DFT results

Formula; Symmetry; System; Method; Result; measured
Ga3AsP2; P3m1; -; DFT (PBEsol); cell volume per atom 21 Å³/atom; -
Fe₂Pt₂PdNi₃; Pmm2, no. 25; -3% uniaxial strain along [001]; DFT (PBEsol); "a-axis length 3.675 Å; unit cell dimension b 3.748 Å; c 7.212 Å; density ρ 13.11 g cm⁻³; mean nearest-neighbor separation 2.545 Å; shortest center-to-vertex distance in the Ni coordination polyhedron 2.523 Å"; -
TiMoH; Amm2, no. 38; -0.8% biaxial strain in the (001) plane; DFT (PBEsol); "density of states N(E) averaged over approximately EF ± 0.2 eV 0.659 states/eV per atom; Fermi-surface average of vF 4.152 10⁵ m/s; energy difference ΔE with respect to the unstrained lattice 1.768 meV/atom; mean in-plane stress (negative in compression) -2.977 GPa"; -
mercury telluride; P3₂21, no. 154; -; r2SCAN meta-GGA; "shear modulus (VRH average) 9.69 GPa; VRH-averaged elastic modulus E 23.35 GPa; elastic constant C11 24.32 GPa; elastic constant C12 2.71 GPa; elastic constant C13 8.51 GPa; elastic constant C33 34.96 GPa"; HgTe (F-43m): shear modulus = 14.6 GPa (290 K, Hill average from single-crystal stiffnesses), Young's modulus = 39.4 GPa (290 K, Hill average from single-crystal stiffnesses)
SnPt₂Se₆; -; sheet, +0.5% biaxial strain in its plane; DFT (PBE); E_vac − E_CBM 4.5 eV; -
Ta₃Mn₃Sb₂; Pmm2, no. 25; -; DFT (PBE); distance from antimony to the furthest atom in its first coordination sphere 3.008 Å; -
hexagonal Ag2O; P-3m1; -2% uniaxial strain along [11-20]; PBE+D4; cell volume per atom 14 Å³/atom; unstrained Ag2O (Pn-3m): volume = 17.50 Å³/atom (diffraction)
TiCr₂Ga₆; C222, no. 21; -; WC; net magnetic moment μ 0.5 μ_B/atom; -